Computed values

ZrVPt4Ga2 [P-3m1], 2 + 2 superlattice
functional: HSE03
theoretical energy band gap: 0.00 eV

LiLa2AuO2TeS [Pm], 2 + 2 superlattice
functional: DD-RSH-CAM
theoretical energy band gap: 2.45 eV

orthorhombic Zr2NbVC2N2 [#25], periodic 1/1 multilayer
functional: HSE03+SOC
theoretical energy band gap: 0.00 eV

rhombohedral Cu2CrSbTe4 [#166], periodic 2/2 multilayer
functional: HSE06 hybrid DFT
theoretical energy band gap: 0.41 eV

orthorhombic ScNiGa [#74]
functional: HISS
theoretical energy band gap: 0.00 eV

rhombohedral CdZn5Se6 [#146]
functional: CAM-B3LYP
theoretical energy band gap: 4.70 eV
experiment: CdZn5Se6 (alloy, F-43m): band gap = 2.43 eV (295 K, free-exciton photoluminescence)

monoclinic Ba2BiSbO6 [#12], periodic 1/1 multilayer
functional: MVS
theoretical energy band gap: 2.48 eV

tetragonal Ti4CrWGa4 [#83]
functional: r2SCAN meta-GGA
theoretical energy band gap: 0.00 eV

orthorhombic Cd4MgHgSe4Te2 [#31], periodic 2/2 multilayer
functional: GW (G0W0 from HSE06)
theoretical energy band gap: 1.42 eV

orthorhombic ordered InBr0.5Cl0.5 [#59], periodic 2/2 multilayer
functional: GW (G0W0 from r2SCAN)
theoretical energy band gap: 2.10 eV

tetragonal Rh3Ir [#139]
functional: HLE17
theoretical energy band gap: 0.00 eV

NbSeSH [P3m1], 3 + 3 superlattice
functional: DD-r2SCANH
theoretical energy band gap: 2.20 eV

trigonal Ir2In3 [#164]
functional: HSE06 hybrid DFT
theoretical energy band gap: 0.00 eV

orthorhombic Ta3FeNi [#65], periodic 1/1 multilayer
functional: DFT-LDA
theoretical energy band gap: 0.00 eV

orthorhombic NbNiPt [#47], periodic 1/1 multilayer
functional: BLYP
theoretical energy band gap: 0.00 eV

monoclinic WV2Re2Al [#6], periodic 2/2 multilayer
functional: HISS+SOC
theoretical energy band gap: 0.00 eV

monoclinic K2BiSbS2Te2 [#6], periodic 3/3 multilayer
functional: RS-DDH
theoretical energy band gap: 1.36 eV

Ni2CuSn [Amm2]
functional: GGA-PBEsol
theoretical energy band gap: 0.00 eV

orthorhombic Zr2PtCo3Si2Ge2 [#25], periodic 1/1 multilayer
functional: HSE06 hybrid DFT
theoretical energy band gap: 0.00 eV

trigonal ordered HfSnSSe2.5Te0.5 [#156], periodic 4/4 multilayer
functional: DFT-LDA
theoretical energy band gap: 0.00 eV

TmPdSb [F-43m]
functional: r2SCAN meta-GGA
theoretical energy band gap: 0.00 eV
experiment: band gap = 0.09 eV (single crystal, Arrhenius fit of resistivity)

monoclinic ordered Hf0.5Ti0.5I2.5Br0.5 [#8], periodic 1/1 multilayer
functional: rev-vdW-DF2+SOC
theoretical energy band gap: 0.00 eV

tetragonal NiIn2 [#140]
functional: WC
theoretical energy band gap: 0.00 eV

tetragonal CaPd2GeSi [#129]
functional: PBEsol+DMFT
theoretical energy band gap: 0.00 eV

rhombohedral Pt2Mg3Ag3 [#166], periodic 1/1 multilayer
functional: DFT-LDA
theoretical energy band gap: 0.00 eV

hexagonal KAuAl2O4 [#187], periodic 1/1 multilayer
functional: HSEsol
theoretical energy band gap: 2.16 eV

Co4CuAg [P4/mmm], 1 + 1 superlattice
functional: OFR2
theoretical energy band gap: 0.00 eV

hexagonal ordered Ba0.5Sr0.5AuAs [#187], periodic 2/2 multilayer
functional: M06-SX
theoretical energy band gap: 0.16 eV

cubic ordered Hf0.5Ti0.5Cr2 [#216], periodic 1/1 multilayer
functional: optB88-vdW
theoretical energy band gap: 0.00 eV

chalcopyrite-type CuPN2
functional: HSE06 hybrid DFT
theoretical energy band gap: 3.36 eV

orthorhombic Cs2PdBiSb [#38], periodic 1/1 multilayer
functional: r2SCAN meta-GGA
theoretical energy band gap: 0.92 eV

TaNbFe2Ni4 [P4/mmm], 1 + 1 superlattice
functional: GGA-PBEsol
theoretical energy band gap: 0.00 eV